Calculated properties

Compound & Symmetry & Functional & Volume [Å³/atom] & experiment \\
\hline
KNaNbOF5 & Pna21, orthorhombic & r2SCAN & 16 & volume 15.75 Å³/atom (153 K, diffraction) \\
TlSn2PTe2 & P-3m1 & r²SCAN+rVV10 & 28 & - \\
Cs4PrDy2BiS8 & C2/m, monoclinic & r2SCAN & 30 & - \\
LaSbSiO6 & P-6c2, hexagonal & HSEsol & 12 & - \\
Pd2B & Fm-3m, cubic & r2SCAN & 13 & Pd2B (Pnnm): volume 12.47 Å³/atom (diffraction) \\
Sc2SbN & P63/mmc & r2SCAN & 17 & - \\
PtTe & P63/mmc & r²SCAN+rVV10 & 22 & volume 19.93 Å³/atom (diffraction) \\
1T-HfS2 & P-3m1, trigonal & r²SCAN+rVV10 & 22 & - \\